First-principles data

Task: estimate the DFT (r2SCAN) result for Ti2Rh2Co3Ni (space group Fmmm) (+2.4% uniaxial strain along [001], other dimensions held) (remark: without LO-TO splitting).
Answer: highest optical phonon frequency at Γ 275 cm^-1

Task: estimate the PET-OMat-S+D3(BJ) (machine-learned potential) result for monoclinic ScYO$_4$ (space group Cm) (remark: without LO-TO splitting).
Answer: highest optical phonon frequency at Γ 884 cm^-1

Task: estimate the SevenNet-l3i5 (machine-learned potential) result for rhombohedral SnB$_2$TiS$_6$ (space group R$\bar{3}$) (remark: without LO-TO splitting).
Answer: highest optical phonon frequency at Γ 820 cm^-1

Q: What does DFT (r2SCAN) give for rutile MgF$_2$ (initial structure: rutile) (remark: without LO-TO splitting)?
A: The highest optical phonon frequency at Γ is 526 cm^-1.
When it is measured, the highest zone-centre phonon is 515 cm⁻¹ (polarized Raman scattering at room temperature).

Task: estimate the SevenNet-l3i5 (machine-learned potential) result for CuCd2GaSe4 (space group I-4) (remark: without LO-TO splitting).
Answer: highest optical phonon frequency at Γ 220 cm^-1

Task: estimate the PET-OMat-S (machine-learned potential) result for YAgTe2 (space group P212121) (remark: without LO-TO splitting).
Answer: highest optical phonon frequency at Γ 177 cm^-1

Q: What does DFT (PBEsol) give for InAl5As6 (space group P3m1) (remark: without LO-TO splitting)?
A: The highest optical phonon frequency at Γ is 377 cm^-1.

Q: What does DFT (r2SCAN) give for rhombohedral KTlPb$_2$Cl$_6$ (space group R3) (ε$_{biax}$ = +1% in the (10$\bar{1}$0) plane) (remark: without LO-TO splitting)?
A: The highest optical phonon frequency at Γ is 235 cm^-1.

Task: estimate the DFT (PBEsol) result for trigonal Pb$_3$Sn$_3$S$_4$Se$_2$ (space group P3m1) ([0001] axis strained uniaxially by +2%) (remark: without LO-TO splitting).
Answer: highest optical phonon frequency at Γ 230 cm^-1

Task: estimate the rVV10 result for monoclinic GaCl (space group C2/m) (shear strain of +1.2% between the [100] and [010] directions) (remark: doubtful: it relaxed to a cell whose proportions differ from the given one's by over 8%; without LO-TO splitting).
Answer: highest optical phonon frequency at Γ 291 cm^-1

Task: estimate the AM05 result for β-BeO (remark: without LO-TO splitting).
Answer: highest optical phonon frequency at Γ 966 cm^-1
In experiments on BeO (bromellite, P63mc), the highest zone-centre phonon is 1097 cm⁻¹ (Raman).

Task: estimate the DFT (r2SCAN) result for cubic TiMnRhSn (space group F$\bar{4}$3m) (remark: without LO-TO splitting).
Answer: highest optical phonon frequency at Γ 250 cm^-1

Q: What does DFT (PBEsol) give for trigonal NaRhS$_2$ (space group P$\bar{3}$m1) (remark: without LO-TO splitting)?
A: The highest optical phonon frequency at Γ is 327 cm^-1.

Q: What does DFT (PBEsol) give for half-Heusler LuNiSb (remark: without LO-TO splitting)?
A: The highest optical phonon frequency at Γ is 196 cm^-1.

Task: estimate the DFT (PBEsol) result for tetragonal HfZrPdZn (space group P4mm) (remark: without LO-TO splitting).
Answer: highest optical phonon frequency at Γ 183 cm^-1

Q: What does SevenNet-l3i5 (machine-learned potential) give for trigonal SrRh$_2$P$_2$ (space group P3$_2$21) (remark: without LO-TO splitting)?
A: The highest optical phonon frequency at Γ is 448 cm^-1.

Task: estimate the hybrid DFT (HSE06) result for orthorhombic SrN$_6$ (space group Fddd) (remark: without LO-TO splitting).
Answer: highest optical phonon frequency at Γ 2223 cm^-1

Task: estimate the DFT (PBEsol) result for tetragonal ordered Mg$_{0.5}$Zn$_{0.5}$S (space group P$\bar{4}$m2) (ε$_{biax}$ = +1% in the (001) plane) (remark: without LO-TO splitting).
Answer: highest optical phonon frequency at Γ 348 cm^-1

Task: estimate the DFT (r2SCAN) result for trigonal SrMgAg$_2$Si$_2$ (space group P$\bar{3}$m1) (remark: without LO-TO splitting).
Answer: highest optical phonon frequency at Γ 262 cm^-1

Task: estimate the DFT (r2SCAN) result for c-Hf$_3$N$_4$ (remark: without LO-TO splitting).
Answer: highest optical phonon frequency at Γ 711 cm^-1

Task: estimate the DFT (r2SCAN) result for trigonal BaZnO$_2$ (space group P3$_1$21) ([1$\bar{1}$00] axis strained uniaxially by -2%) (remark: without LO-TO splitting).
Answer: highest optical phonon frequency at Γ 639 cm^-1

Q: What does DFT (r2SCAN) give for tetragonal ordered W$_{0.5}$Mo$_{0.5}$Ru (space group P4/mmm) (remark: without LO-TO splitting)?
A: The highest optical phonon frequency at Γ is 218 cm^-1.

Task: estimate the hybrid DFT (HSE06) result for cubic WRu$_2$Cu (space group Fm$\bar{3}$m) (remark: without LO-TO splitting).
Answer: highest optical phonon frequency at Γ 227 cm^-1

Task: estimate the DFT (PBEsol) result for trigonal MgAl$_2$ZrO$_6$ (space group P$\bar{3}$m1) (remark: without LO-TO splitting).
Answer: highest optical phonon frequency at Γ 929 cm^-1

Task: estimate the hybrid DFT (HSE06) result for FeB-type HfSi (space group Pnma) (remark: without LO-TO splitting).
Answer: highest optical phonon frequency at Γ 410 cm^-1

Q: What does DFT (LDA) give for trigonal Sn$_2$TiS$_3$Se$_3$ (space group P3m1) (remark: without LO-TO splitting)?
A: The highest optical phonon frequency at Γ is 341 cm^-1.

Task: estimate the PET-OMAD-S (machine-learned potential) result for orthorhombic In$_2$Ga$_2$N$_3$As (space group Pmm2) (ε$_{biax}$ = +1.2% in the (010) plane) (remark: without LO-TO splitting).
Answer: highest optical phonon frequency at Γ 548 cm^-1

Q: What does PET-OMat-S (machine-learned potential) give for cubic Fe$_2$CoSn (space group F$\bar{4}$3m) (remark: without LO-TO splitting)?
A: The highest optical phonon frequency at Γ is 242 cm^-1.

Task: estimate the DFT (PBEsol) result for rhombohedral ordered GaAs$_{0.8}$Sb$_{0.2}$ (space group R3m) (remark: without LO-TO splitting).
Answer: highest optical phonon frequency at Γ 263 cm^-1

Q: What does DFT (r2SCAN) give for orthorhombic Na$_2$TiSe$_3$ (space group Imm2) (remark: without LO-TO splitting)?
A: The highest optical phonon frequency at Γ is 375 cm^-1.

Task: estimate the hybrid DFT (HSE06) result for monoclinic Ba$_5$Te$_3$SSe (space group Cm) (shear strain of +3.6% between the [001] and [010] directions) (remark: without LO-TO splitting).
Answer: highest optical phonon frequency at Γ 174 cm^-1

Q: What does HSEsol give for tetragonal Y$_2$SiS (space group P4/mmm) (remark: without LO-TO splitting)?
A: The highest optical phonon frequency at Γ is 320 cm^-1.